SevenNet-l3i5 (machine-learned potential) run on CaGeIn4O8 (R3m) finished: volume = 14.5 Å³/atom
HSE06 run on NiAs-type AuSn finished: volume = 23.0 Å³/atom [lab value: volume 22.35 Å³/atom (diffraction)]
r²SCAN run on BaYSe2F (P4/mmm), -1% biaxial strain in the (001) plane finished: energy relative to the unstrained cell = 2.632 meV/atom, mean in-plane stress, positive in tension = -1.591 GPa
PBEsol run on NaGeO6I (P312, no. 149) finished: shear modulus (Hill average) = 35.45 GPa, Young's modulus (Hill average) = 89.87 GPa, elastic constant C11 = 223.4 GPa, elastic constant C12 = 97.94 GPa, elastic constant C13 = 17.63 GPa
MACE-MPA-0 (machine-learned potential) run on Ca2ScRuO6 (Fm-3m, no. 225) (remark: not the ground state; without LO-TO splitting) finished: highest zone-center phonon = 836 cm-1
WC run on Cd2Hg2SSe3 (Pm, no. 6) (remark: doubtful: it includes the strain energy of another functional's geometry) finished: formation energy = -0.39 eV/atom
r2SCAN+rVV10 run on FeNiCu2 (P4mm, no. 99) finished: volume = 11.2 Å³/atom
PBEsol run on AgAsSe (Pnma) finished: volume = 24.9 Å³/atom